{"compound": "triclinic Hf₂Nb₃V₃S₁₂", "space_group": "P1", "method": "GGA-PBEsol", "bulk modulus [GPa]": 64}
{"compound": "orthorhombic Cs₂ZnSn", "space_group": "Cmcm", "method": "SevenNet-l3i5 (machine-learned potential)", "remark": "doubtful: it relaxed to a cell whose proportions differ from the given one's by over 8%", "bulk modulus [GPa]": 11}
{"compound": "hexagonal HfPtAl", "space_group": "P6₃/mmc", "method": "GGA-PBEsol", "bulk modulus [GPa]": 168}
{"compound": "tetragonal BaPtAl₃", "space_group": "I4mm", "method": "GGA-PBEsol", "bulk modulus [GPa]": 75}
{"compound": "tetragonal ScZrCu₂", "space_group": "P4mm", "method": "MACE-MPA-0 (machine-learned potential)", "bulk modulus [GPa]": 92}
{"compound": "tetragonal AgCd₂TlSe₄", "space_group": "I-42m", "method": "PET-OMAD-S (machine-learned potential)", "bulk modulus [GPa]": 49}
{"compound": "LiYTe2", "space_group": "P4/mmm", "method": "PET-MAD-S 1.6 (machine-learned potential)", "bulk modulus [GPa]": 45}
{"compound": "orthorhombic TcPd₂PtO₆", "space_group": "Cmmm", "method": "PET-OMat-S (machine-learned potential)", "bulk modulus [GPa]": 197}
{"compound": "Hf3Zr", "space_group": "P-6m2", "method": "PET-OMat-S (machine-learned potential)", "bulk modulus [GPa]": 102}
{"compound": "tetragonal Ga₄P₂AsSb", "space_group": "P-4m2", "method": "r²SCAN", "bulk modulus [GPa]": 73}
{"compound": "rhombohedral titanium(IV) nitride", "space_group": "R-3m", "method": "GGA-PBEsol", "bulk modulus [GPa]": 235, "observed": "Ti3N4 (I-43d): bulk modulus = 290 GPa (X-ray P-V equation of state in a diamond anvil cell)"}
{"compound": "YScIrZn", "space_group": "F-43m", "method": "GGA-PBEsol", "bulk modulus [GPa]": 114}
{"compound": "SrNiZn2", "space_group": "R3m", "method": "GGA-PBEsol", "bulk modulus [GPa]": 58}
{"compound": "BaCa2Br6", "space_group": "P-31m", "method": "GGA-PBEsol", "bulk modulus [GPa]": 21}
{"compound": "orthorhombic ZnHg₄SSe₄", "space_group": "Imm2", "method": "GGA-PBEsol", "bulk modulus [GPa]": 56}
{"compound": "tetragonal VGeBi", "space_group": "I4mm", "method": "PET-OMAD-S (machine-learned potential)", "bulk modulus [GPa]": 89}